rock-salt TiC [No. 225] | revTPSS | calculated energy gap: 0.0 eV
Ag2CdGeTe2Se2 [No. 5] | HSE06 | calculated energy gap: 0.8 eV
ZnGa2SiP4 [No. 121] | HSE06 | calculated energy gap: 2.1 eV
RbCuTe [No. 129] | HSE06 | calculated energy gap: 1.6 eV
CuP2Se [Pbca] | HSE06 | calculated energy gap: 1.5 eV
Hg2Ge2AsP3 [C2] | HSE06 | calculated energy gap: 0.5 eV
La2MgNiO6 [No. 148] | HSE06 | calculated energy gap: 2.8 eV
Ga3AlSb4 [No. 215] | HSE06 | calculated energy gap: 1.1 eV
LiAu4F5 [No. 79] | r2SCAN+rVV10 | calculated energy gap: 0.0 eV
Sr3Cu2Sc2O5S2 [I4/mmm] | HSE06 | calculated energy gap: 3.1 eV [lab value: band gap 3.3 eV (polycrystal, 295 K, diffuse reflectance)]
Mg2ZnN2 [No. 139] | HSE06 | calculated energy gap: 1.3 eV
SrAu3Ge [P4/nmm] | r2SCAN | calculated energy gap: 0.0 eV
MgAs2 [Pna21] | HSE06 | calculated energy gap: 1.8 eV
Cd2ZnTe2Se [Cmc21] | HSE06+D3 | calculated energy gap: 1.9 eV
Ca10Si3O12(SO4)3F2 [No. 174] | HSE06 | calculated energy gap: 6.4 eV
La3Pb2Br2 [P-3m1], no spin | r2SCAN+rVV10 | calculated energy gap: 0.0 eV
Bi14CrO24 [No. 1] | HSE06 | calculated energy gap: 3.6 eV
Sc4Os7Ge6 [No. 229] | r2SCAN | calculated energy gap: 0.0 eV
GdZnSn [No. 194] | r2SCAN | calculated energy gap: 0.0 eV
AgCdF3 [No. 161] | HSE06 | calculated energy gap: 3.1 eV
Li2CaI4 [No. 12] | HSE06 | calculated energy gap: 5.0 eV
NaPtAlO4 [Imma] | r2SCAN+rVV10 | calculated energy gap: 0.6 eV
FeNi4 [No. 87] | r2SCAN | calculated energy gap: 0.0 eV
Li2Fe12P7 [P-6] | r2SCAN | calculated energy gap: 0.0 eV
zinc-blende AlAs [F-43m] | HSE06 | calculated energy gap: 2.1 eV [lab value: band gap 2.16 eV (approximate)]
GdV2O4 [No. 141] | HSE06 | calculated energy gap: 1.1 eV
ilmenite NaSbO3 | HSE06 | calculated energy gap: 4.7 eV [lab value: band gap 3.6 eV (ilmenite)]
LiV3O6 [No. 146] | r2SCAN | calculated energy gap: 0.0 eV
La2Ni2Ge [No. 71] | r2SCAN | calculated energy gap: 0.0 eV
ZnBeTe2 [No. 115] | HSE06 | calculated energy gap: 2.5 eV
K2MgBr4 [Cmmm] | HSE06 | calculated energy gap: 5.2 eV
Sr2CdAs2 [No. 36] | HSE06 | calculated energy gap: 1.2 eV